Simulation summary

At the WC level, wurtzite ZnO (biaxially strained by -0.8% in the (0001) plane) shows a mean atomic volume of 11.8 A^3/atom. Experimentally, unstrained ZnO (P63mc) has a volume of 11.90 Å³/atom (293 K, diffraction). At the LDA level, tetragonal Hf2Si (space group I4/mcm) shows a mean atomic volume of 17.8 A^3/atom. According to PBE+D3(BJ), hexagonal BaAlGa (space group P-6m2) has a mean atomic volume of 29.5 A^3/atom. At the r²SCAN level, trigonal MgB2C2 (space group P-3m1) shows a mean atomic volume of 7.4 A^3/atom.